Compound & Symmetry & System & experiment & Method & Remark & Average volume per atom [Å3/atom] \\
\hline
W$_{2}$Ag & Cmmm & - & - & PET-MAD-S 1.6 (machine-learned potential) & doubtful: it relaxed to a cell whose proportions differ from the given one's by over 8% & 16 \\
FeCoB & Ima2 & -1% biaxial strain in the (001) plane & - & DFT-PBE & - & 9 \\
Sn$_{2}$S$_{3}$Te & C2 & at 1 GPa & - & DFT (r2SCAN) & - & 30 \\
orthorhombic strontium tin oxide & Pnma & - & volume 13.07 Å³/atom (diffraction) & DFT (r2SCAN) & - & 13 \\